TiSnSSe3 (Pm) | r2SCAN+D3(BJ) | cell length a: 6.038 Å | lattice parameter b: 3.630 Å | c lattice constant: 6.490 Å | cell angle beta (conventional cell): 91.01 degrees
monoclinic SnSeS (No. 10) | rVV10 | maximum phonon frequency at Γ (simulation cell): 281.2 cm-1 | formation energy referenced to the P3̄m1 phases of SnS₂ and SnSe₂: 6.659 meV/atom
orthorhombic Cd₃SSeTe (No. 44) | Stillinger-Weber (force field) | incompressibility: 50 GPa
hexagonal La₂NiSi₃ (No. 187), neutral H interstitial (Hᵢ), 24-atom simulation cell | DFT-PBE | electronic DOS in a window of about ±0.4 eV centered on the Fermi energy: 0.644 states/eV per atom
Mg2InSn (Cmmm) | DFT-PBE | electronic DOS in a window of about ±0.4 eV centered on the Fermi energy: 0.399 states/eV per atom | Voigt–Reuss–Hill shear modulus: 13.23 GPa | aggregate Young's modulus Y (VRH): 35.95 GPa | maximum phonon frequency at Γ (simulation cell): 199.2 cm-1 | formation energy referenced to the Cmmm phases of In₃Sn and Mg₃Sn: -61.73 meV/atom
orthorhombic Ti₃WCN (No. 44), (010) face, slab thickness = 4.3 Å | DFT-PBE | surface energy: 1.87 J/m^2
monoclinic Al₆Sb₅P (No. 8) | DFT-PBE (remark: doubtful) | mean clamped-ion dielectric constant: 11.58 | orientationally averaged refractive index in the long-wavelength limit: 3.403
InTe (P63/mmc), sheet, 1 layer | hybrid DFT (HSE06) | theoretical energy band gap: 2.34 eV; vs experiment: InTe (P63/mmc): band gap = 1.8 eV (film, 2 layers, scanning tunnelling spectroscopy)
MoSi2-type Cr₂Al, (110) face, slab thickness = 4.1 Å | DFT-PBEsol (remark: doubtful) | mean nearest-neighbour (NN) spacing: 2.265 Å | extent of the slab's atomic coordinates along the surface normal: 2.436 Å | shortest interatomic distance d_min: 2.079 Å
cinnabar-type HgSe, (101̄0) face, slab thickness = 9.8 Å | HSE06@PBE | E_vac − E_VBM: 6.38 eV; vs experiment: HgSe (F-43m): ionisation energy = 5.8 eV (photoelectric threshold)
BiInI2Br4 (P1), sheet, 2 layers | PBE0@PBE | theoretical energy band gap: 3.65 eV
Ti2SiGeO8 (Immm), Ta substituting for Ti, 1 in 6 | DFT-PBEsol | cell length a: 5.704 Å | lattice parameter b: 6.360 Å | c lattice constant: 6.364 Å | ⟨d⟩ from the doped site to its 6 NNs: 1.968 Å | ΔV/V (per-atom volumes): 1.289 %
monoclinic AlCu (No. 12), (100) face, slab thickness = 8.6 Å | DFT (LDA) | electronic DOS in a window of about ±0.2 eV centered on the Fermi energy: 0.301 states/eV per atom
CoNiCu (P3m1), (11-20) surface, 6.3 Å film | SevenNet-0 (machine-learned potential) | surface energy: 1.86 J/m^2
CaF2-type CoSi₂, (110) face, slab thickness = 11.4 Å | DFT-PBEsol | electron work function: 4.93 eV; vs experiment: CoSi2 (Fm-3m): work function = 4.4 eV (approximate mid-value of reported values)
cubic Fe (No. 225), (111) face, slab thickness = 15.7 Å | DFT-PBEsol (remark: doubtful) | electron work function: 5.33 eV; vs experiment: Fe (Im-3m): work function = 4.81 eV ((111) face)